hexagonal close-packed Rh by DFT (PBE) -> calculated band gap 0.0 eV [lab value: Rh (Fm-3m): band gap = 0 eV (a metal, no gap)]
HfZrO4 in P21/m, (010) surface, 3.6 Å film by hybrid DFT (HSE06) -> calculated band gap 5.3 eV
hcp Cu (0001) surface, 6.2-Å-thick slab by optB88-vdW -> surface energy 1.5 J/m² [lab value: Cu (Fm-3m): mean surface energy = 1.7 J/m² (solid-vapor)]
Bi4GeTe7 in P-3m1, neutral germanium-on-bismuth antisite (Ge_Bi) (site 1 of 2), 36 atoms per supercell, pure elements as reference by PET-OMAD-S (machine-learned potential) (remark: doubtful: it includes the strain energy of another functional's geometry) -> defect formation energy 0.6 eV
Hf4Se3Te5 in P3m1, I substituting for Te (site 1 of 5), 1 in 15 by PBE+D3(BJ) -> density of states within about 0.4 eV of the Fermi level 0.271 states/eV per atom
PbS in P63mc, Sb substituting for S, 1 in 18 by DFT (LDA) (remark: doubtful) -> net spin moment of the cell 0.242 μB, largest spin moment on one atom 0.042 μB
CoNi4Si10 in Immm, neutral nickel vacancy (V_Ni) (site 1 of 2), 30 atoms per supercell, pure elements as reference by DFT (r2SCAN) (remark: doubtful: it includes the strain energy of another functional's geometry) -> defect formation energy 3.0 eV
Ruddlesden-Popper Ba2O4Sn in I4/mmm by HSE06@PBE -> calculated smallest direct gap 4.675 eV
ZrOS in P213 by DFT (LDA) -> calculated band gap 2.3 eV
alpha-quartz O2Si by non-SCC DFTB (tight binding) -> volume 12 Å³ per atom [lab value: volume = 12.62 Å³/atom (diffraction)]
GeO4Sn (001) surface in P21/c, 7.4-Å-thick slab by RPBE (remark: doubtful: it includes the strain energy of another functional's geometry) -> surface energy 1.1 J/m²
MgO2Zn in P3m1, neutral oxygen vacancy (V_O) (site 5 of 6), 48 atoms per supercell, pure elements as reference by DFT (PBEsol) -> defect formation energy 5.3 eV
double perovskite La2LiO6Ru (010) surface, 5.8-Å-thick slab by DFT (PBE) (remark: not the ground state) -> electron affinity 4.2 eV
BiBr3 in C2/m, isolated sheet, 1 monolayer by HSE06@PBE -> calculated smallest direct gap 3.925 eV
Al2As3Ga (010) surface in Imm2, 12.1-Å-thick slab by HSE06@PBE -> calculated smallest direct gap 2.255 eV
TiW2 in P-3m1, (0001) surface, 13.7 Å film by EAM (force field) -> surface energy 2.8 J/m²
Mo2S3Se in Cm, molybdenum-site tantalum (Ta_Mo) (site 4 of 4), with 12.5% tantalum by PBE+D3(BJ) -> lattice constant a 24.87 Å, lattice constant b 3.208 Å, lattice constant c 5.550 Å, mean distance from the doped site to its 6 nearest neighbours 2.469 Å, change in volume per atom 0.579 %
NaHg in Cmcm by DFT (PBE) -> lattice constant a 7.264 Å, lattice constant b 10.92 Å, lattice constant c 5.354 Å, density 6.995 g/cm³, mean distance to the nearest neighbour 3.173 Å, shortest distance between two atoms 3.146 Å [lab value: a = 7.19, b = 10.79, c = 5.21 Å (diffraction, on the paper's own axes)]
HfZrTi2O8 in Pm by DFT (PBE) -> volume 11 Å³ per atom
lithium-intercalated graphite (C6Li), (10-10) face, 3.7-Å-thick slab by MS2 (remark: doubtful: it includes the strain energy of another functional's geometry) -> surface energy 3.9 J/m²
matlockite ClFPb (100) surface in P4/nmm, 10.0-Å-thick slab by HSE06@PBE -> calculated band gap 4.5 eV [lab value: bulk ClFPb (P4/nmm): band gap = 5.2 eV (single crystal, reflection spectroscopy)]
AgBr2Cu (11-20) surface in P3m1, 8.3-Å-thick slab by DFT (LDA) -> electron affinity 4.3 eV
Br6Cd2CsRb in Fm-3m by MACE-MPA-0 (machine-learned potential) -> volume 36 Å³ per atom
baddeleyite-type HfO2 (001) surface, 5.2-Å-thick slab by SevenNet-l3i5 (machine-learned potential) -> surface energy 1.1 J/m²
SeTe (110) surface in P4/mmm, 11.5-Å-thick slab by PW91 (remark: doubtful) -> density of states within about 0.2 eV of the Fermi level 0.600 states/eV per atom
L10 NiPd by MACE-MPA-0 (machine-learned potential) -> volume 13 Å³ per atom
N2TiZr (110) surface in P4/mmm, 11.0-Å-thick slab by DFT (PBE) -> work function 2.4 eV
HfTiSe2Te2 in Pm, As substituting for Te (next to 1 Hf and 2 Ti), 1 in 8 by r2SCAN+D3(BJ) -> substitution energy 0.9 eV
C2GeSi7Sn2 in Cm by DFT (LDA) -> density of states within about 0.4 eV of the Fermi level 0.201 states/eV per atom
C5Hf8 in R-3m by PET-OMat-S (machine-learned potential) -> shear modulus (Hill average) 104.5 GPa, Young's modulus (Hill average) 261.2 GPa, elastic constant C11 330.6 GPa, elastic constant C12 93.92 GPa, elastic constant C13 97.53 GPa, elastic constant C33 322.9 GPa
Ba2TiHfO6 in Fm-3m by MACE-MPA-0 (machine-learned potential) -> volume 14 Å³ per atom
Al2N5Sc3 in C2/m by PET-MAD-S 1.6 (machine-learned potential) -> bulk modulus 212 GPa